DFT results

crystal	system	method	volume [Å³ per atom]	measured
cubic ZrOS	uniaxially strained by +0.75% along [111]	PET-MAD-S 1.6 (machine-learned potential)	16	unstrained ZrOS (P213): volume = 15.40 Å³/atom (diffraction)